Simulation summary

PBE0 predicts that C26H8Br2F14N2O4 (space group P-1, triclinic) has a calculated band gap of 3.26 eV.

HISS+SOC gives ScZr4TiSi4 (space group P4/m, tetragonal) a DOS near E_F (about ±0.2 eV) of 0.555 states/eV per atom.

r2SCAN+D4 predicts that ordered In0.8Ga0.2N (space group I-4, tetragonal) (ε_biax = -1.2% in the (001) plane) has a mean atomic volume of 14.4 A^3/atom.

GGA-PBEsol gives PbGe2SeTe2 (space group I4/mmm, tetragonal) a C33 of 149.9 GPa, a C44 of 0.87 GPa and a VRH Poisson's ratio of 0.343.

In experiments on Cu2HgSnSe4 (I-42m), the volume is 24.25 Å³/atom (diffraction). r²SCAN predicts that Cu2HgSnSe4 (space group Amm2, orthorhombic) has a mean atomic volume of 24.9 A^3/atom.

HSE predicts that ordered Mg0.5Cd0.5Y3Si2 (space group P4/mmm, tetragonal) has a DOS near E_F (about ±0.4 eV) of 0.634 states/eV per atom.

HSEsol predicts that SrCa2N2 (space group P-3m1, trigonal) has a calculated band gap of 2.66 eV.

r²SCAN gives TiGeO4 (space group P21/c, monoclinic) a cell length a of 5.382 Å, a unit-cell edge length b of 4.495 Å, a lattice constant c of 5.356 Å, a ρ_calc of 5.154 g/cm³, a nearest-neighbor distance averaged over all atoms of 1.898 Å and a conventional-cell β of 113.4 °.

GGA-PBEsol gives MoV2Te4 (space group C2/m, monoclinic) (remark: doubtful) a calculated band gap of 0.00 eV.

HSE gives WCu2Zn (space group P4/mmm) (remark: doubtful) an average band velocity magnitude at E_F of 7.429 10⁵ m/s.

r²SCAN predicts that CsTaI6 (space group C2/m, monoclinic) has a ΔE_f of -1.04 eV atom⁻¹.

r²SCAN gives IrCo3Ni (space group Imm2, orthorhombic) (ε_biax = +2% in the (010) plane) a DOS near E_F (about ±0.4 eV) of 0.992 states/eV per atom, a highest spin magnetic moment among all atomic sites of 2.012 μB, a ΔE vs. the undeformed cell of 4.686 meV/atom and an average of the two in-plane principal stresses (tension taken as positive) of 3.463 GPa.

HSE gives K2TlPO4 (space group Imm2, orthorhombic) (under biaxial strain of +1.5% in the (001) plane, other dimensions fixed) a calculated min. direct gap of 5.039 eV, a directionally averaged hole effective mass (harmonic mean) of 1.248 m0, a ΔE vs. the undeformed cell of 1.401 meV/atom and an average of the two in-plane principal stresses (tension taken as positive) of 1.125 GPa.

HSE predicts that ordered Ba0.25Ca0.75MgBiH (space group I4mm, tetragonal) has a calculated band gap of 0.58 eV.

GGA-PBEsol gives Pt2Al3 (space group P-3m1) (-2.4% uniaxial strain along [0001]) a minimum optical phonon frequency ω_min at the Γ point (imaginary modes negative) of 113.0 cm⁻¹.

GGA-PBEsol gives AgCuIn2S4 (space group I-42m, tetragonal) a minimum optical phonon frequency ω_min at the Γ point (imaginary modes negative) of 48.04 cm⁻¹, a reflectance (589 nm) of 25.00 %, a RI at 589 nm of 2.754, an extinction coefficient k at 589 nm of 0.772, a RI at 193 nm of 2.013 and an extinction coefficient k at 193 nm of 1.888.

r²SCAN gives WMo2Ni (space group R-3m, rhombohedral) a ρ_calc of 12.25 g/cm³, a nearest-neighbor distance averaged over all atoms of 2.667 Å, a cell length a of 2.712 Å, a lattice constant c of 27.75 Å and an average distance from the W site to its 12 nearest neighbors of 2.824 Å.

PET-OMat-S (machine-learned potential) predicts that Mn2Ni3 (space group R-3m, rhombohedral) (remark: without LO-TO splitting) has a highest Γ-point phonon frequency of 286 cm⁻¹.

SCAN+rVV10 gives ordered Sn0.1Ge0.1Si0.8 (space group Imm2, orthorhombic) (-1% axial strain in the [001] direction) a mean atomic volume of 21.3 A^3/atom.

OFR2 predicts that Ag2HgSnSTe3 (space group Cm, monoclinic) (remark: doubtful: the gap is so narrow that the bands may be crossed or inverted) has a calculated min. direct gap of 0.142 eV.

HSE predicts that La3CuZrS7 (space group P63, hexagonal) (ε_biax = +2.4% in the (10-10) plane) has a calculated min. direct gap of 2.825 eV, a directionally averaged hole effective mass (harmonic mean) of 1.244 m0, a ΔE vs. the undeformed cell of 5.054 meV/atom and an average of the two in-plane principal stresses (tension taken as positive) of 1.324 GPa.

SOGGA gives Hf4Ag3PdCu4 (space group Amm2, orthorhombic) (remark: doubtful: it includes the strain energy of another functional's geometry) an E − E(I4mm ordering) of -1.034 meV/atom.

GGA-PBEsol predicts that WRuNi2 (space group I4/mmm, tetragonal) has a minimum optical phonon frequency ω_min at the Γ point (imaginary modes negative) of 123.3 cm⁻¹.

DD-RSH-CAM predicts that Rb3K2LiAs2 (space group R-3m) (on the lattice of Rb3K2LiSb2) has a calculated band gap of 0.90 eV.